First-principles data

Formula & Symmetry & Case & Method & Remark & Result & measured \\
\hline
PbSb2O6-type SrSb2O6 & P-31m & - & r²SCAN & - & mean electron effective mass 0.43 m_e & - \\
BaAgPS4 & I-4, no. 82 & - & HSE06 & - & calculated least direct gap 2.32 eV & - \\
Ti2W4Tc & R-3m, no. 166 & - & r²SCAN & - & volume 15.6 Å³/atom & - \\
double perovskite Cs2BiInBr6 & Fm-3m, no. 225 & - & HSE06 & - & calculated band gap 0.72 eV & - \\
KNb3S6 & P-3m1, no. 164 & - & r²SCAN & the magnetic order is undecided & largest atomic moment 0.20 μB; magnetisation 0.02 T; size of the spin polarisation at Fermi level 17 %; lead of parallel spins over the best other order 4 meV per magnetic atom & - \\
Ga2AsS2 & P-3m1, no. 164 & - & HSE06 & - & calculated band gap 1.76 eV & - \\
BaGaH5 & P6_3mc, no. 186 & - & r²SCAN & - & formation energy -0.31 eV/atom & - \\
NaAg5Se & P4/nmm, no. 129 & - & r²SCAN+rVV10 & - & formation energy -0.29 eV/atom & - \\
AlSnTe & R-3m & temperature: 600 & scattering in proportion to the density of states in r²SCAN with spin-orbit coupling & - & Seebeck coefficient without doping at 600 K, with scattering in proportion to the density of states 72 μV/K & - \\
Zr3P & I-4, no. 82 & - & r²SCAN & - & root-mean-square Fermi velocity 1.66 10⁵ m/s & - \\
Li2SeI6 & C2/m, no. 12 & - & HSE06 with spin-orbit coupling & - & calculated band gap 1.45 eV & - \\
Ba3In2O6 & I4/mmm, no. 139 & - & r²SCAN & - & volume 17.4 Å³/atom & volume 17.33 Å³/atom (diffraction) \\
Pd3Be & P4/mmm & - & r²SCAN & - & net magnetic moment 0.00 μB/atom & - \\
Rb2U2O7 & P2_1/c, no. 14 & - & r²SCAN, of the electrons alone, at long wavelengths & - & refractive index 1.941; birefringence 0.275 & - \\
LiMg4Sn2B6 & P-3m1, no. 164 & - & r²SCAN+rVV10 & - & formation energy -0.17 eV/atom & - \\
K2TeI2Cl4 & I4/m, no. 87 & - & r²SCAN & - & volume 35.0 Å³/atom & - \\
SbTeI & R3m, no. 160 & - & r²SCAN+rVV10 & - & volume 36.8 Å³/atom & SbTeI (C2/m): volume 34.63 Å³/atom (diffraction) \\
Cs2Ni3Se4 & Fmmm, no. 69 & - & r²SCAN+rVV10 & - & density 5.37 g/cm³; energy above competing phases -57 meV/atom; cohesive energy 3.79 eV/atom & - \\
TlAlMo2O8 & P-3m1, no. 164 & - & r²SCAN & - & electronic permittivity 3.26; lowest optical vibration at Γ -22 cm⁻¹; highest vibration at Γ, with the longitudinal shift 1013 cm⁻¹ & - \\
TlAgHfTe3 & P2_1/m, no. 11 & - & r²SCAN & - & formation energy -0.64 eV/atom & - \\
Tl2Ba2O3 & I2_13, no. 199 & - & r²SCAN & - & share of the other modes' expansion at 300 K that stiffening modes cancel, by r2SCAN 0.0 % & - \\
delafossite CuBO2 & - & - & r²SCAN & - & density 5.88 g/cm³; energy above competing phases 710 meV/atom; cohesive energy 5.06 eV/atom & - \\
Li7Zn5Ge3 & P-43m & wavelength: 633, thickness: 10 & PBEsol & - & yellowness b* -21; chroma C* 21; share of sunlight that a flat surface absorbs 44 %; transmittance of daylight through a film 10 nm thick 52 %; width of the hyperbolic range of photon energy 0.00 eV; contrast of the reflectance between polarisations at 633 nm 0 points & - \\
ThIrP & P-6m2, no. 187 & - & r²SCAN, from the optical spectrum & - & plasma energy of the free electrons 3.04 eV & - \\
Rb2Sr(CO3)2 & R-3m, no. 166 & - & r²SCAN & - & electronic permittivity 2.47; lowest optical vibration 68 cm⁻¹; highest vibration at Γ, with the longitudinal shift 1531 cm⁻¹; polar coupling factor 1/ε∞ − 1/ε0 0.249 & - \\
MgZrN2 & P-6m2, no. 187 & - & r²SCAN+rVV10 & - & volume 13.1 Å³/atom & - \\
Al2CF2 & I-4m2, no. 119 & - & HSE06 & - & calculated least direct gap 3.40 eV & - \\
AgZn2InTe4 & Pmn2_1, no. 31 & - & r²SCAN+rVV10 & - & volume 30.7 Å³/atom & - \\
NH4AgMoS4 & I-4, no. 82 & - & the Bethe-Salpeter equation (on r²SCAN's bands) & - & total oscillator strength of the first bright exciton 0.64 per nm³; height of the lowest singlet exciton above the lowest triplet 210.4 meV; best-polarised oscillator strength of the first bright exciton 1.0 per nm³; binding energy of the lowest singlet exciton by the Bethe-Salpeter equation 0.724 eV; separation of the first bright exciton from the lowest singlet 191 meV & - \\
Cs2Ca(SeO3)2 & R-3m, no. 166 & - & the Bethe-Salpeter equation (on r²SCAN's bands) & - & total oscillator strength of the first bright exciton 1.16 per nm³; height of the lowest singlet exciton above the lowest triplet 942.2 meV; best-polarised oscillator strength of the first bright exciton 1.7 per nm³; binding energy of the lowest singlet exciton by the Bethe-Salpeter equation 1.731 eV; height of the first bright exciton above the lowest singlet 17 meV; separation of the lowest singlet from the first that isn't dark 17 meV & - \\
AuBr2Cl & C2/m, no. 12 & - & r²SCAN+rVV10 & - & density 5.44 g/cm³; cohesive energy 2.25 eV/atom & - \\
Ga2GeO5 & C2/m & temperature: 300 & r²SCAN & - & lattice thermal conductivity in its best direction at 300 K by the Boltzmann equation in r2SCAN 24.38 W/(m K); lattice thermal conductivity in r2SCAN at 300 K in the worst direction 6.20 W/(m K); ratio of the lattice thermal conductivity in r2SCAN at 300 K in the best direction to that in the worst 3.9; mean lattice thermal conductivity with one isotope of each element at 300 K by the Boltzmann equation in r2SCAN 14.28 W/(m K); mean width of the phonons, as a share of their frequency, in r2SCAN at 300 K 1.4 %; share of the lattice thermal conductivity that is tunnelling between modes at 300 K by the Boltzmann equation in r2SCAN 3 % & - \\